Computed values

crystal & space group & theory & result & observed \\
\hline
Cs4HgP2 & R-3m & rev-vdW-DF2 & hole conductivity effective mass (directional harmonic mean) 1.150 mₑ & - \\
Cs2Pb2Cl3Br3 & Pmm2 & DFT (LDA) & computed band gap 1.58 eV & CsPbBr1.5Cl1.5 (alloy, Pnma): band gap 2.6 eV (diffuse reflectance) \\